1. AgHgSI (Pmma), +2.4% biaxial strain in the (001) plane: hybrid DFT (HSE06) calculated electronic band gap 2.38 eV
2. TiRhCoTl (I4̄m2, #119): DFT (PBEsol) calculated electronic band gap 0.00 eV
3. SrPr2Sc2O7 (I4/mmm): GAM calculated electronic band gap 0.00 eV
4. ordered HgS₀.₂₅Se₀.₅Te₀.₂₅ (P4̄m2, #115), on the lattice of Cd4SSe2Te: ωB97X calculated electronic band gap 4.08 eV
5. Ag₂SiO₃ (P2₁2₁2₁, #19), -0.75% biaxial strain in the (001) plane: hybrid DFT (HSE06) calculated electronic band gap 2.02 eV
6. Cu₂Ni₃Sn₂ (Cm, #8): r²SCAN+SOC calculated electronic band gap 0.00 eV
7. H₄NiO₂F₂ (C2/m, #12): PBE0-1/3 calculated electronic band gap 8.24 eV
8. NbVReMoB₄ (Amm2, #38), +1% biaxial strain in the (100) plane, other dimensions held: DFT (r2SCAN) calculated electronic band gap 0.00 eV
9. Fr₂PtH₄ (I4/mmm, #139): hybrid DFT (HSE06) calculated electronic band gap 3.20 eV
10. Ni3Cu3Ga2 (Pmmm): DFT (PBEsol) calculated electronic band gap 0.00 eV
11. 2H-WTe₂, at 1 GPa: TM calculated electronic band gap 0.83 eV [expt.: WTe2 (6-layer polytype, Pmn21): band gap = 0.03 eV (film, doped, 2 layers, 10 K, ARPES)]
12. Pd₂Au₃AgIn₃ (P6̄2m, #189), at 10 GPa: DFT (r2SCAN) calculated electronic band gap 0.00 eV